Computed values

Cu<sub>3</sub>Mo<sub>2</sub>O<sub>9</sub> [No. 62] by r2SCAN -> net magnetization 0.00 μB per atom
Hf2ZrNi4Si4 [Immm] by r2SCAN -> net magnetization 0.00 μB per atom
CuZn<sub>2</sub>AlSe<sub>4</sub> [No. 121] by r2SCAN -> net magnetization 0.00 μB per atom
monoclinic BaBiO<sub>3</sub> [No. 12] by r2SCAN -> net magnetization 0.00 μB per atom
Nb<sub>3</sub>Si<sub>2</sub> [No. 127] by r2SCAN -> net magnetization 0.00 μB per atom
Sr<sub>5</sub>Br<sub>8</sub>Cl<sub>2</sub> [No. 85] by r2SCAN -> net magnetization 0.00 μB per atom
ilmenite-type MnSnO<sub>3</sub> by r2SCAN -> net magnetization 0.00 μB per atom
pyrochlore Lu<sub>2</sub>V<sub>2</sub>O<sub>7</sub> by r2SCAN+U -> net magnetization 0.18 μB per atom; vs measured: saturation moment per atom = 0.169 μB (pyrochlore, 4.2 K)
Ce<sub>3</sub>OsSi [No. 69] by r2SCAN (remark: the magnetic order is undecided) -> net magnetization 0.47 μB per atom
Pb2TeSe [R-3m] by r2SCAN+rVV10 -> net magnetization 0.00 μB per atom
Ag<sub>3</sub>(SeO<sub>4</sub>)F [No. 215] by r2SCAN -> net magnetization 0.00 μB per atom
Heusler Co<sub>2</sub>ZrSn by r2SCAN -> net magnetization 0.50 μB per atom; vs measured: saturation moment per atom = 0.378 μB (at 4.2 or 5 K)
Hf<sub>5</sub>AgBi<sub>3</sub> [No. 193] by r2SCAN -> net magnetization 0.00 μB per atom
Rh<sub>2</sub>CoSn [No. 139] by r2SCAN -> net magnetization 0.69 μB per atom; vs measured: saturation moment per atom = 0.61 μB
NaBaBO3 [C2/m] by r2SCAN+rVV10 -> net magnetization 0.00 μB per atom
CdAlAsSe [No. 160] by r2SCAN -> net magnetization 0.00 μB per atom
Cd<sub>2</sub>OS [No. 33] by r2SCAN+U -> net magnetization 0.00 μB per atom
CuAlTe2 [I-42d] by r2SCAN -> net magnetization 0.00 μB per atom
Ti<sub>2</sub>MoCu [No. 123] by r2SCAN -> net magnetization 0.00 μB per atom
MnPd<sub>6</sub>Bi [No. 123] by r2SCAN (remark: the magnetic order is undecided) -> net magnetization 0.61 μB per atom
Sc<sub>3</sub>Ni<sub>2</sub>Zn<sub>3</sub> [No. 63] by r2SCAN -> net magnetization 0.00 μB per atom
CrB-type SrSi [No. 63] by r2SCAN -> net magnetization 0.00 μB per atom
Ca<sub>2</sub>AgGe<sub>2</sub> [No. 12] by r2SCAN -> net magnetization 0.00 μB per atom
Pt<sub>2</sub>HfSi [No. 63] by r2SCAN -> net magnetization 0.00 μB per atom
stannite Cu₂ZnGeS₄ by r2SCAN -> net magnetization 0.00 μB per atom
Ba<sub>2</sub>CuF<sub>6</sub> [No. 64] by PBE0 (remark: the magnetic order is undecided) -> net magnetization 0.11 μB per atom
NaYZn2F8 [I422] by r2SCAN -> net magnetization 0.00 μB per atom
Cs<sub>2</sub>As<sub>3</sub> [No. 69] by r2SCAN -> net magnetization 0.00 μB per atom
In<sub>5</sub>P<sub>3</sub>S<sub>3</sub> [No. 25] by r2SCAN+rVV10 -> net magnetization 0.00 μB per atom
CaVSiO<sub>5</sub> [No. 14] by r2SCAN+U -> net magnetization 0.00 μB per atom
HfAu [No. 129] by optB86b-vdW -> net magnetization 0.00 μB per atom
corundum-type V2O3 [R-3c] by HSE06 (remark: the magnetic order is undecided) -> net magnetization 0.00 μB per atom